Compound & Symmetry & Case & Method & Remark & Result & expt. \\
\hline
Au₄Cr & I4/m & +1% axial strain along [100] at fixed cross-section & PBEsol & - & density of states within about 0.2 eV of the Fermi energy 0.516 states/eV per atom; spin polarization near the Fermi level 30.24 %; max. atomic spin moment ms 3.593 Bohr magnetons & unstrained Au4Cr (Au4X structure, I4/m): ordered moment 3.2 μB (for Cr, literature magnetic measurement) \\
Mn3IrAl3Sn & P-6m2 & -2.4% biaxial strain in the (0001) plane & LDA & doubtful & density of states within about 0.2 eV of the Fermi energy 0.787 states/eV per atom; spin polarization near the Fermi level 36.52 % & - \\
GaLi₂PTe & P4/mmm & - & PW91 & - & density of states within about 0.2 eV of the Fermi energy 0.254 states/eV per atom & - \\
ZrTi₂HfSi₄ & Pmmm & with the lattice vectors of HfTi₂VSi₄ & LAK & - & density of states within about 0.2 eV of the Fermi energy 0.470 states/eV per atom & - \\